{"formula": "tetragonal BaCuSeF", "sg": "No. 129", "xc": "LAK", "unit-cell edge length a [Å]": 4.274, "unit cell dimension c [Å]": 9.334, "experiment": "a = 4.239, c = 9.122 Å"}
{"formula": "alpha-Cs3Sb2Cl9", "sg": "No. 150", "xc": "vdW-DF2", "volume per atom [Å^3/atom]": 35, "experiment": "volume 33.68 Å³/atom (diffraction)"}
{"formula": "Cs3Bi2I6Cl3", "sg": "P-3m1", "xc": "DFT-PBEsol", "calculated Eg^dir [eV]": 1.93, "experiment": "optical gap 2.07 eV"}
{"formula": "orthorhombic NaGe3P3", "sg": "No. 26", "xc": "r2SCAN0", "unit-cell edge length a [Å]": 3.607, "lattice parameter b [Å]": 8.409, "unit cell dimension c [Å]": 10.409, "experiment": "a = 3.628, b = 8.407, c = 10.332 Å (93 K, diffraction, on the paper's own axes)"}
{"formula": "full-Heusler Ni2HfSn", "sg": "No. 225", "xc": "rev-vdW-DF2", "enthalpy of formation [eV per atom]": -0.5}
{"formula": "orthorhombic perovskite NaMnF3", "xc": "DFT-r2SCAN", "elastic stiffness coefficient c44 [GPa]": 22.1, "elastic stiffness coefficient c66 [GPa]": 28.2}
{"formula": "alpha-Na2B4O7", "sg": "P-1", "xc": "PBE0", "unit-cell edge length a [Å]": 6.554, "lattice parameter b [Å]": 8.693, "unit cell dimension c [Å]": 10.531, "unit-cell parameter α [deg]": 93.18, "lattice angle β [deg]": 94.44, "γ [deg]": 90.75}
{"formula": "LiMgVO4", "sg": "Cmcm", "xc": "PBE0", "volume per atom [Å^3/atom]": 11, "experiment": "volume 10.80 Å³/atom (293 K, diffraction)"}